BaFCl (space group P4/nmm, no. 129), +0.75% biaxial strain in the (001) plane | PBEsol | V/N: 22.6 Å³/atom [lab value: unstrained BaFCl (P4/nmm): volume = 23.25 Å³/atom (diffraction)]
SrHF (space group F4̄3m, no. 216), on the lattice of BaHF | HSE06 | theoretical lowest direct bandgap: 5.796 eV
GeGaSbS₄ (space group I4̄m2, no. 119) | PET-MAD-S 1.6 (machine-learned potential) | V/N: 21.3 Å³/atom
InHgPt (space group P3m1, no. 156), -3.6% biaxial strain in the (0001) plane | rSCAN | density of states within about 0.2 eV of the Fermi energy: 0.388 states/eV per atom
In₂Ni₃PBr (space group R3m, no. 160) | PBEsol | density of states within about 0.2 eV of the Fermi energy: 0.464 states/eV per atom | modulus of rigidity (Hill average): 38.39 GPa | E_Hill: 100.2 GPa | C11: 131.4 GPa | C12: 59.39 GPa | C13: 58.54 GPa
TiSi₂O₆ (space group C222, no. 21) | PBEsol | a: 5.155 Å | unit-cell parameter b: 9.434 Å | cell length c: 5.827 Å | D_calc: 2.344 g/cc | mean NN distance: 1.643 Å | shortest Si–neighbor distance in the first coordination shell: 1.618 Å
RuCo (space group P2₁/m, no. 11), on the lattice of CoFe | optB88-vdW (remark: doubtful) | mean carrier speed at the Fermi energy: 2.739 10⁵ m/s
NbS₂ (space group P3̄m1, no. 164) | GFN1-xTB (tight binding) (remark: without LO-TO splitting) | highest-frequency Γ mode without LO–TO splitting: 353 1/cm [lab value: NbS2 (3-layer polytype, R3m): highest zone-centre phonon = 450 cm⁻¹ (Raman spectroscopy)]
Sn₃GeSi₂N₈ (space group Pm, no. 6), -1.5% biaxial strain in the (001) plane | HSE06@PBE | theoretical band-gap energy: 2.68 eV
Al₂AsP (space group P3m1, no. 156) | GW (G0W0 from PBE) | theoretical band-gap energy: 2.36 eV
In₂Mg₃N₄ (space group C2/c, no. 15) | HSE06@PBE | theoretical band-gap energy: 1.11 eV
SnSi₅C₆ (space group Cm, no. 8) | HSE06@PBE | theoretical lowest direct bandgap: 2.094 eV